Computed values

We ran r²SCAN on a substitutional aluminum impurity at the germanium site in nickel germanate (I4_1/amd) (1 in every 4 substituted) and found that its total spin moment per cell is 15 μ_B and its max. atomic spin moment ms is 1.622 μ_B.

When rock-salt titanium nitride(110) surface (Fm-3m) (6.0 Å thick film) is calculated with LDA, the work function is 3.67 eV. In the lab, TiN (Fm-3m) shows a work function of 4.6 eV.

We ran PBE on In5GaPSbAs4 (Cm) and found that its ΔH_mix relative to In5GaPSb5 (Cm) and In5GaPAs5 (Cm) is 15.21 meV atom⁻¹.

We ran PBEsol on Au2SiP2 (Cmcm) and found that its cell volume per atom is 19.1 Å^3/atom.

We ran r2SCAN+rVV10 on a sheet of Sb3In2GaSe6Te3 (remark: doubtful: it includes the strain energy of another functional's geometry) and found that its E_mix (reference: SbGaSe2Te and SbInSe2Te sheets of the same type) is -2.018 meV atom⁻¹.

We ran PBEsol on Mg3Si2GeN3P3 (P31m) and found that its bulk modulus B0 is 87 GPa.

When half-Heusler HfNiSi is calculated with PET-OMat-S (machine-learned potential), the formation energy from the elements is -0.81 eV per atom.

We ran PBEsol on Li7BiO6 (R3) and found that its lattice parameter along the a axis is 5.625 Å and its lattice parameter c is 15.05 Å.

When a sheet of Ge2Sc2Se5 (P-3m1) (2 layers) is calculated with HSE06, the computed band gap is 1.27 eV.

We ran MACE-MPA-0 (machine-learned potential) on TiMnGa2 (Pmmm) and found that its bulk modulus B0 is 114 GPa.

We ran PBE on HfNi2GaAs(100) surface (I4mm) (7.6 Å thick film) and found that its work function is 3.96 eV.

When CoCu2 (I4/mmm) is calculated with PBEsol, the formation energy from the elements is 0.13 eV per atom.

When a substitutional tin impurity at the aluminum site in alpha-alumina (1 in every 16 substituted) is calculated with PBEsol (remark: doubtful: it includes the strain energy of another functional's geometry), the ΔE_sub is 6.72 eV.

When the (100) surface of FeNiB2 (Pmn21) (4.6 Å film) is calculated with RPBE (remark: doubtful: it includes the strain energy of another functional's geometry), the surface formation energy is 2.83 J m-2.

When La2HfZrO7 (Imma) is calculated with PBE, the harmonic mean of the directional hole effective masses is 0.781 m0, the modulus of rigidity (Hill average) is 85.23 GPa, the Young's modulus (Voigt–Reuss–Hill average) is 216.9 GPa, the largest normal-mode wavenumber at the simulation cell's Brillouin-zone center is 725.5 cm-1, the ΔH_mix relative to La2Zr2O7 (Fd-3m) and La2Hf2O7 (Fd-3m) is 0.121 meV atom⁻¹ and the ν_VRH is 0.272.

When a two-dimensional crystal of Ga6Te2SeS3 is calculated with PBEsol, the ionization potential is 5.71 eV.

When the (11-20) surface of hcp Hf (P63/mmc) (9.6 Å film) is calculated with PBEsol, the computed band gap is 0.00 eV. Experiment gives bulk Hf (P63/mmc) a band gap of 0 eV (a metal, no gap).

When PbSnSTe (R3m) is calculated with r²SCAN (remark: doubtful), the harmonic mean of the directional hole effective masses is 0.125 m0.

When a substitutional phosphorus impurity at the arsenic site in zinc-blende indium arsenide (F-43m) (1 in every 16 substituted) is calculated with B3LYP, the computed largest spacing between adjacent energy levels near the Fermi level is 0.790 eV and the computed energy gap between occupied and unoccupied states is 0.790 eV. Experiment gives undoped InAs (zinc blende, F-43m) a band gap of 0.36 eV.

When a substitutional silver impurity at the cadmium site in MgCdZn2O4 (Amm2) (dopant: Ag, 12.5%) is calculated with PBE, the lattice parameter along the a axis is 3.334 Å, the lattice parameter b is 7.979 Å, the lattice parameter c is 8.370 Å, the average distance from the dopant site to its 4 nearest neighbors is 2.235 Å and the volume change per atom is -0.207 %.

We ran PBEsol on alpha-ThSi2-type lanthanum disilicide(100) surface (I4_1/amd) (6.4 Å thick film) and found that its work function is 3.57 eV.

We ran PBEsol on CrVO3 (R3c) (remark: not the ground state) and found that its formation energy from the elements is -2.13 eV per atom.

When SnSi3Ge2N8 (Pm) is calculated with r²SCAN, the average electron effective mass is 0.37 m0.

When Lu2AlGaO6 (R3) is calculated with r²SCAN (remark: doubtful: it includes the strain energy of another functional's geometry), the formation energy from the elements is -3.21 eV per atom.

We ran PBEsol on a substitutional phosphorus impurity at the arsenic site (site 4 of 4) in In3GaAs4 (R3m) (1 in every 16 substituted) and found that its ΔE_sub is -0.08 eV.

When YBiSSe2 (R3m) is calculated with PBE+D3(BJ), the average electron effective mass is 0.27 m0.

When the (0001) surface of Ag3Cd (P63/mmc) (7.1 Å film) is calculated with PBEsol, the density of states N(E) averaged over approximately EF ± 0.2 eV is 0.319 states/eV per atom.

We ran LDA on a substitutional nickel impurity at the cobalt site in Co2Pd (Immm) (dopant: Ni, 25%) and found that its density of states N(E) averaged over approximately EF ± 0.4 eV is 1.109 states/eV per atom, its spin polarization P close to the Fermi level is -62.27 %, its total spin moment per cell is 6.539 μ_B and its max. atomic spin moment ms is 1.768 μ_B.

When a neutral scandium-on-indium antisite defect in ScCu3In2O6 (C2/m) (36-atom supercell) is calculated with PBEsol, the mean outward relaxation of the nearest neighbours around the defect is -0.056 Å and the largest displacement of a host atom is 0.059 Å.

When a neutral vacant nitrogen site (next to 1 Al and 3 Ga) in GaAl2N3 (P3m1) (24-atom cell, chemical potentials of the pure elements) is calculated with revPBE (remark: doubtful: it includes the strain energy of another functional's geometry), the defect formation enthalpy ΔHf is 3.45 eV.

When Pt3PdGeSi3 (Pm) is calculated with r²SCAN, the density of states N(E) averaged over approximately EF ± 0.4 eV is 0.235 states/eV per atom.

When the (0001) surface of hexagonal diamond Si (P63/mmc) (15.9 Å film, hydrogen-capped) is calculated with HSE06@PBE, the computed band gap is 1.24 eV. When bulk Si (4-layer polytype, P63/mmc) is measured, the band gap is 1.2 eV (optical transmission).